Cd2Ge7O16 (P-4b2): theory against experiment

Density: calculated: hybrid DFT (HSE06) 5.52 g/cm³; DFT (r2SCAN) 5.54 g/cm³ | lab: 5.6 g/cm³
Volume: calculated: DFT (r2SCAN) 11.86 Å³/atom; hybrid DFT (HSE06) 11.9 Å³/atom | lab: 11.85 Å³/atom (diffraction)